Calculated properties

According to PET-OMat-S (machine-learned potential), Re5Fe in Cmmm (remark: without LO-TO splitting) has a top zone-centre optical mode of 206 cm-1.
According to PBEsol, MoPd5Si4 in P4/mmm (remark: without LO-TO splitting) has a top zone-centre optical mode of 312 cm-1.
According to PBEsol, In3SnBi in P21/m (remark: without LO-TO splitting) has a top zone-centre optical mode of 112 cm-1.
At the PBEsol level, V7Ir in I4/mmm (remark: without LO-TO splitting) shows a top zone-centre optical mode of 318 cm-1.
According to MACE-MPA-0 (machine-learned potential), Pd5Ni in P-62m (remark: without LO-TO splitting) has a top zone-centre optical mode of 205 cm-1.
At the MACE-MPA-0 (machine-learned potential) level, Y2PdZnO6 in R-3 (remark: without LO-TO splitting) shows a top zone-centre optical mode of 568 cm-1.
At the SevenNet-l3i5 (machine-learned potential) level, Al4Nb3C6 in R-3m (remark: without LO-TO splitting) shows a top zone-centre optical mode of 829 cm-1.
According to PBEsol, RhCo7 in Fm-3m (remark: without LO-TO splitting) has a top zone-centre optical mode of 267 cm-1.
At the PBEsol+D3 level, Sr4CaO5 in I4/m (remark: without LO-TO splitting) shows a top zone-centre optical mode of 392 cm-1.
According to PBEsol, ordered Mg0.25Cd0.75S0.25Te0.75 in R3m (remark: without LO-TO splitting) has a top zone-centre optical mode of 282 cm-1.
According to PET-OMat-S (machine-learned potential), MgZnMo2N4 in P-3m1 (remark: without LO-TO splitting) has a top zone-centre optical mode of 732 cm-1.
At the r²SCAN level, HfAu4Hg in C2/m (remark: doubtful: it relaxed to a cell whose proportions differ from the given one's by over 8%; without LO-TO splitting) shows a top zone-centre optical mode of 149 cm-1.
According to PET-OMAD-S (machine-learned potential), PbCd2S3 in P3m1 (remark: without LO-TO splitting) has a top zone-centre optical mode of 295 cm-1.
At the PET-OMAD-S (machine-learned potential) level, Ca3PdCu in P21/m (remark: without LO-TO splitting) shows a top zone-centre optical mode of 226 cm-1.
At the EAM (force field) level, Co2Cu5 in R-3m (remark: without LO-TO splitting) shows a top zone-centre optical mode of 294 cm-1.
According to LDA, CO2 (carbon dioxide) in P42/mnm (at 2 GPa) (remark: without LO-TO splitting) has a top zone-centre optical mode of 2393 cm-1. In experiments on CO2 (alpha-CO2 (cubic), Pa-3), the highest zone-centre phonon is 2344 cm⁻¹ (film, 65 K, infrared transmission spectroscopy).
At the PET-OMat-S (machine-learned potential) level, PtCoNi2B4 in Pm (remark: without LO-TO splitting) shows a top zone-centre optical mode of 706 cm-1.
At the SevenNet-0+D3(BJ) (machine-learned potential) level, C4H2N2O4 in P21/c (remark: doubtful: it relaxed to a cell whose proportions differ from the given one's by over 8%; without LO-TO splitting) shows a top zone-centre optical mode of 3106 cm-1.
According to MACE-MPA-0 (machine-learned potential), TlPtAsO6 in P312 (remark: without LO-TO splitting) has a top zone-centre optical mode of 572 cm-1.
At the PET-OMat-S (machine-learned potential) level, In4Al3N2Sb5 in R3m (remark: without LO-TO splitting) shows a top zone-centre optical mode of 685 cm-1.
At the PET-OMat-S (machine-learned potential) level, YTi4Mn5 in P4/mmm (remark: without LO-TO splitting) shows a top zone-centre optical mode of 244 cm-1.
According to PBEsol, TlNa2Bi in Pmmn (remark: without LO-TO splitting) has a top zone-centre optical mode of 173 cm-1.
At the MACE-MPA-0 (machine-learned potential) level, Cs3PbSb3 in Cm (remark: without LO-TO splitting) shows a top zone-centre optical mode of 141 cm-1.
At the EAM (force field) level, NiAl3 (nickel trialuminide) in Pmmm (+1.6% biaxial strain in the (001) plane) (remark: without LO-TO splitting) shows a top zone-centre optical mode of 381 cm-1.
According to PET-OMat-S (machine-learned potential), Pt4PdNi7 in P-1 (remark: without LO-TO splitting) has a top zone-centre optical mode of 251 cm-1.
According to MACE-MPA-0 (machine-learned potential), MgIr2O6 in P42/mnm (remark: without LO-TO splitting) has a top zone-centre optical mode of 650 cm-1.
At the r2SCAN+D3(BJ) level, C28H20N2O2S2 in P21/c (at 1 GPa) (remark: without LO-TO splitting) shows a top zone-centre optical mode of 3246 cm-1.
According to rVV10, Mg4Te2I3Br in Cm (remark: without LO-TO splitting) has a top zone-centre optical mode of 278 cm-1.
At the SevenNet-0 (machine-learned potential) level, SmMn2Sn2 in I4/mmm (remark: not the ground state; without LO-TO splitting) shows a top zone-centre optical mode of 209 cm-1.
According to r²SCAN, Ba3Au2P4 in C2/m (remark: without LO-TO splitting) has a top zone-centre optical mode of 325 cm-1.
At the r²SCAN level, RbUO3 in Pm-3m (remark: doubtful; without LO-TO splitting) shows a top zone-centre optical mode of 398 cm-1.
According to PET-OMat-S (machine-learned potential), V8Ru3Pd in P4/mmm (remark: without LO-TO splitting) has a top zone-centre optical mode of 346 cm-1.